When AgReO4 (I4_1/a, #88) is calculated with r²SCAN, the mean atomic volume is 13.9 Å³/atom. As measured, it has a volume of 14.18 Å³/atom (297 K, diffraction).